Calculated properties

Au3Hf (Pmmn) by r2SCAN+D3 -> atomic volume 17.7 Å^3/atom
wurtzite GaN (P63mc) by AM05 -> atomic volume 11.4 Å^3/atom; vs experiment: volume 11.52 Å³/atom (diffraction)